Simulation summary

(111) Ca2CrNbO6 surface [P2_1/c] / DFT (r2SCAN) / surface energy: 1.49 J/m²
CoK2O2 [P2_1/c] / DFT (r2SCAN) / volume: 18.7 Å³ per atom
GaLiO6Si2 [C2/c] / DFT (r2SCAN) / shear modulus: 70 GPa / Young's modulus: 178 GPa
(110) Cl2GeI2 surface [C2/c] / r2SCAN+rVV10 / surface energy: 0.11 J/m²
ordered Mg0.25Zn0.75Se [I-42m] / DFT (r2SCAN) / bulk modulus: 61 GPa
BLiO4Si [I-4], compare: elements / DFT-LDA / volume in LDA: 9.11 Å³ per atom / formation energy in LDA: -2.907 eV per atom [expt.: volume = 9.29 Å³/atom (diffraction)]
Mn2O8Ti3 [P4_332] / hybrid DFT (HSE06) / energy of formation: -2.85 eV per atom
(100) BiP2S6Tl surface [P2_1] / r2SCAN+rVV10 / surface energy: 0.28 J/m²